Calculated properties

[SevenNet-0 (machine-learned potential)] Fe1 Ge1 La1 (P-62m) (remark: without LO-TO splitting): top zone-centre optical mode = 290 cm⁻¹
[DFT-PBE] AlSb (Pmmn), +0.8% biaxial strain in the (100) plane (remark: without LO-TO splitting): top zone-centre optical mode = 197 cm⁻¹; vs expt.: unstrained AlSb (F-43m): highest zone-centre phonon 319 cm⁻¹ (infrared reststrahlen reflectivity)
[MACE-MPA-0 (machine-learned potential)] Ni1 Te2 Zn1 (R3m) (remark: without LO-TO splitting): top zone-centre optical mode = 194 cm⁻¹
[DFT (LDA)] 1T-tin diselenide (remark: without LO-TO splitting): top zone-centre optical mode = 245 cm⁻¹
[DFT-PBEsol] ordered PbS0.25Se0.75 (P4/mmm), uniaxial [001] strain of -3% (remark: without LO-TO splitting): top zone-centre optical mode = 204 cm⁻¹
[DFT (LDA)] Cl12 Cs4 Hf1 Sn1 (R-3m) (remark: without LO-TO splitting): top zone-centre optical mode = 337 cm⁻¹
[DFT-PBEsol] ordered Mg0.5Cd0.5Te (P-4m2), under uniaxial strain of +2.4% in the [001] direction, other dimensions fixed (remark: without LO-TO splitting): top zone-centre optical mode = 250 cm⁻¹
[MACE-MPA-0 (machine-learned potential)] VGaP (P-62m) (remark: without LO-TO splitting): top zone-centre optical mode = 402 cm⁻¹
[DFT (r2SCAN)] Ca1 O6 Sr1 Ti2 (I-42m) (remark: without LO-TO splitting): top zone-centre optical mode = 830 cm⁻¹
[DFT-PBEsol] CsCl-type rubidium bromide (remark: without LO-TO splitting): top zone-centre optical mode = 75 cm⁻¹; vs expt.: RbBr (Fm-3m): highest zone-centre phonon 88 cm⁻¹ (film, far-infrared transmission)
[BLYP] BiTeI (bismuth telluroiodide), isolated sheet, both in-plane lattice constants changed by +1% (remark: without LO-TO splitting): top zone-centre optical mode = 137 cm⁻¹
[DFT-PBE] ordered SnS0.5Se0.5 (P4/mmm), uniaxial [100] strain of +1.6% (remark: without LO-TO splitting): top zone-centre optical mode = 92 cm⁻¹
[MACE-MPA-0+D3(BJ) (machine-learned potential)] Pt1 S4 Sn1 (P3m1) (remark: without LO-TO splitting): top zone-centre optical mode = 340 cm⁻¹
[optB88-vdW] PtTe2 (platinum ditelluride), isolated sheet, both in-plane lattice constants changed by +4% (remark: without LO-TO splitting): top zone-centre optical mode = 164 cm⁻¹
[PET-MAD-S 1.6 (machine-learned potential)] Al5 Ga1 P6 (P31m), -0.8% (0001) biaxial strain (remark: without LO-TO splitting): top zone-centre optical mode = 446 cm⁻¹
[PET-OMat-S+D3(BJ) (machine-learned potential)] Cl3 N1 Sr3 (Pm-3m) (remark: without LO-TO splitting): top zone-centre optical mode = 243 cm⁻¹